| Formula | Space group | Case | Method | Volume [Å³ per atom] | experimental value |
|---|---|---|---|---|---|
| Bi2Te3-type indium(III) telluride | R$\bar{3}$m | - | rVV10 | 32.2 | In2Te3 (F-43m): volume 35.18 Å³/atom (diffraction) |
| MgLa2CoO6 | R-3 | +0.8% uniaxial strain along [0001] | r2SCAN | 11.4 | - |